Calculated properties

Task: estimate the r2SCAN result for Mg-site Ca (Ca_Mg) in MgVO2 [I4_1/amd] (1/8 substitution).
Answer: lattice constant a 6.084 Å, lattice constant c 8.532 Å, mean distance from the doped site to its 6 nearest neighbours 2.221 Å and change in volume per atom 2.799 %

Task: estimate the r2SCANh result for AgCdHgBSe4 [I-4].
Answer: computed band gap 0.92 eV

Q: What does r2SCAN give for a (110)-oriented surface of WRu2Zn [P4/mmm] (4.3 Å thick)?
A: The density of states within about 0.2 eV of the Fermi level is 0.928 states/eV per atom.

Q: What does PBEsol give for ErS [Fm-3m] (remark: not the ground state)?
A: The lattice constant a is 5.465 Å, the density is 8.109 g/cm³, the mean distance to the nearest neighbour is 2.733 Å and the shortest distance between two atoms is 2.733 Å.
In experiments on it, a = 5.424 Å and the density is 8.38 g/cm³.

Q: What does r2SCAN+rVV10 give for La4PtPd3 [Pmm2]?
A: The density of states within about 0.4 eV of the Fermi level is 0.725 states/eV per atom.

Q: What does r2SCAN+SOC give for La4RuAu [C2/c]?
A: The density of states within about 0.4 eV of the Fermi level is 0.987 states/eV per atom.

Q: What does PET-OMAD-S (machine-learned potential) give for a neutral Ge-on-Si antisite defect (Ge_Si) in CaIr2SiGe [P4/nmm] (vs. pure elements, 30 atoms/cell)?
A: The formation energy is 0.79 eV.

Q: What does LDA give for Te-site Sb (Sb_Te) (site 3 of 4) in Cd3SeTe2 [Cm] (1/12 substitution) (remark: doubtful: it includes the strain energy of another functional's geometry)?
A: The substitution energy is 1.53 eV.

Q: What does optB88-vdW give for Mo substituting for Ge (site 2 of 2) in 4H-Ge [P63/mmc] (1 in 32) (remark: doubtful: it includes the strain energy of another functional's geometry)?
A: The substitution energy is 2.76 eV.

Q: What does WC give for MnFeCo3PtNi2 [P2/m]?
A: The net magnetic moment is 1.56 μB per atom.

Q: What does HSE06 give for a (11-20)-oriented surface of KUF6 [R-3] (3.8 Å thick)?
A: The electron affinity is 4.02 eV.

Q: What does MACE-MPA-0+D3(BJ) (machine-learned potential) give for Se-site S (S_Se) (site 1 of 2) in Tl2Hg3Se4 [C2/c] (1/16 substitution)?
A: The substitution energy is -0.02 eV.

Q: What does PET-OMat-S (machine-learned potential) give for TaPt14Cu [P4/mmm]?
A: The elastic constant C44 is 94.25 GPa and the Poisson's ratio (Hill average) is 0.368.

Q: What does HSE06 give for NaCuMnSe2 [Cm]?
A: The computed widest gap near the Fermi level is 1.776 eV, the computed gap between filled and empty levels is 1.776 eV and the largest spin moment on one atom is 4.386 μB.

Task: estimate the r2SCAN+D4 result for a (11-20)-oriented surface of La2BiTe [R-3m] (9.2 Å thick).
Answer: density of states within about 0.2 eV of the Fermi level 0.570 states/eV per atom

Task: estimate the HSE06 result for a neutral Al-on-In antisite in InAl5P2As4 [P3m1] (48-atom cell).
Answer: computed widest gap near the Fermi level 1.583 eV and computed gap between filled and empty levels 1.583 eV

Q: What does HSE06 give for BaSrCaLaTe4 [P2/m]?
A: The volume is 36.3 Å³ per atom.

Q: What does SCAN+rVV10 give for the (10-10) surface of SrPt3Si2 [P63/mmc] (7.2 Å film)?
A: The density of states within about 0.2 eV of the Fermi level is 0.459 states/eV per atom.

Q: What does EV93 give for a two-dimensional (2D) nanosheet of ScGeBiTe4 [R3m] (number of layers: 2)?
A: The computed band gap is 0.00 eV.

Q: What does HSE06 give for a (110)-oriented surface of β-barium hexafluorozirconate (12.6 Å thick)?
A: The surface energy is 0.27 J/m².

Q: What does r2SCAN give for VIn31 [I4/mmm] (remark: doubtful: the k-mesh, or the interpolation on it, may be too coarse)?
A: The lattice constant a is 12.80 Å and the lattice constant c is 10.04 Å.

Q: What does HSE03 give for the (110) surface of Ca3SnSe4 [P4/mmm] (8.8 Å film)?
A: The ionization potential is 4.14 eV.

Q: What does HSE06 give for a (001)-oriented surface of PbTe2 [Pa-3] (11.4 Å thick)?
A: The ionization potential is 4.55 eV.

Q: What does PBEsol+DMFT give for Cr3Ni12Zn [P4/mmm]?
A: The largest lasting moment of a d shell in the paramagnet is 3.048 μB and the largest instantaneous moment of a d shell is 3.422 μB.

Q: What does r2SCAN+SOC give for YPt2Cu2 [I4/mmm]?
A: The density of states within about 0.4 eV of the Fermi level is 0.342 states/eV per atom.

Q: What does r2SCAN give for Si-site Cu (Cu_Si) (6-fold site) in benitoite-type BaSi4O9 (1/8 substitution)?
A: The lattice constant a is 6.546 Å, the lattice constant c is 9.568 Å, the mean distance from the doped site to its 6 nearest neighbours is 1.922 Å and the change in volume per atom is 3.158 %.

Q: What does MACE-MPA-0 (machine-learned potential) give for PbSn2SSe2 [Fmmm]?
A: The shear modulus (Hill average) is 19.76 GPa, the Young's modulus (Hill average) is 52.11 GPa, the elastic constant C11 is 75.06 GPa, the elastic constant C12 is 50.75 GPa, the elastic constant C13 is 17.44 GPa and the elastic constant C33 is 109.2 GPa.

Q: What does r2SCAN give for a (010)-oriented surface of ScNb2O6 [P2_1/c] (9.5 Å thick)?
A: The electron affinity is 4.15 eV.

Task: estimate the HSE06 result for the (110) surface of Co3In2O8 [C2/m] (9.9 Å film) (remark: doubtful).
Answer: computed band gap 1.03 eV

Task: estimate the HSE06 result for a (11-20)-oriented surface of Li2Ba2PSb [P-6m2] (4.7 Å thick).
Answer: computed band gap 1.20 eV

Task: estimate the HSE12s result for a two-dimensional (2D) nanosheet of YFBr2 [P6_3/mmc] (1 monolayer).
Answer: computed band gap 5.32 eV

Task: estimate the HSE06 result for Sr-site La (La_Sr) in Na2SrO2 [P-3m1] (1/6 substitution) (remark: doubtful).
Answer: net spin moment of the cell 0.500 μB and largest spin moment on one atom 0.013 μB